{"compound": "MgBeGe2P4", "space_group": "I-4, no. 82", "method": "DFT (LDA)", "cell volume per atom [Å3/atom]": 19}
{"compound": "Be4CdTe5", "space_group": "I-4m2, no. 119", "method": "GFN1-xTB (tight binding)", "cell volume per atom [Å3/atom]": 24}
{"compound": "CoCuPt8", "space_group": "Cmmm, no. 65", "method": "PET-OMat-S (machine-learned potential)", "cell volume per atom [Å3/atom]": 15}
{"compound": "Pb4S2SeTe", "space_group": "P4mm, no. 99", "system": "+1.5% uniaxial strain along [100]", "method": "DFT-PBEsol", "cell volume per atom [Å3/atom]": 29}
{"compound": "Pd2AuCu3", "space_group": "P4/mmm, no. 123", "method": "r²SCAN+SOC", "cell volume per atom [Å3/atom]": 14}
{"compound": "Ca2GaSbO6", "space_group": "I4/m, no. 87", "method": "mBEEF", "cell volume per atom [Å3/atom]": 12}
{"compound": "BeCuAuSiSe4", "space_group": "I-4, no. 82", "method": "optPBE-vdW", "cell volume per atom [Å3/atom]": 22}
{"compound": "B1 cadmium selenide", "system": "+1% biaxial strain in the (001) plane", "method": "MS-B86bl", "cell volume per atom [Å3/atom]": 24, "experiment": "unstrained CdSe (P63mc): volume 28.05 Å³/atom (diffraction)"}